Computed values

Ta2NbSi6 (#21), +3% isotropic strain within the (001) plane | PBEsol | volume 15.0 Å³/atom
cubic Ba2BiTaO6 (Fm-3m), -2% uniaxial strain along [001] | PBE | volume 16.2 Å³/atom
WMo2C3 (#187), uniaxial strain ∥ [1-100]: +1% | PBEsol | calculated band gap 0.00 eV
YSc2N3 (#164) | MACE-MPA-0 (machine-learned potential) | bulk modulus 187 GPa
HfSSe, sheet | rSCAN | hole mass (harmonic mean over directions) 0.226 m_e
stannite Ag2ZnSnTe4, uniaxial strain ∥ [001]: -1.5% | PBE | energy relative to the unstrained cell 0.578 meV/atom | uniaxial stress, positive in tension -0.362 GPa
In3GaSe3S, two-dimensional crystal | PBE | calculated smallest direct gap 1.919 eV
LaNi9In2 (#127) | PBE | net moment 0.13 μB/atom
La2Mn2O3Se2 (#139), ferromagnetic | PBE | calculated band gap 0.00 eV; vs experiment: La2Mn2O3Se2 (I4/mmm): optical gap = 1.38 eV (powder, absorption onset)
HfPtS4 (#156), lattice parameters set to HfSnS4 values | rev-vdW-DF2 | elastic constant C33 9.90 GPa | elastic constant C44 4.67 GPa | Poisson's ratio (Hill average) 0.186
CsScCl4 (#137), +2% (001) biaxial strain, out-of-plane dimension fixed | PBEsol | mean distance to the nearest neighbour 2.527 Å | shortest distance from Cl to its first shell of neighbours 2.325 Å | longest distance from Cl to its first shell of neighbours 2.325 Å
wurtzite magnesium oxide, +3% isotropic strain within the (11-20) plane | PBE0@PBE | calculated smallest direct gap 5.705 eV; vs experiment: unstrained MgO (rock salt, Fm-3m): band gap = 7.7 eV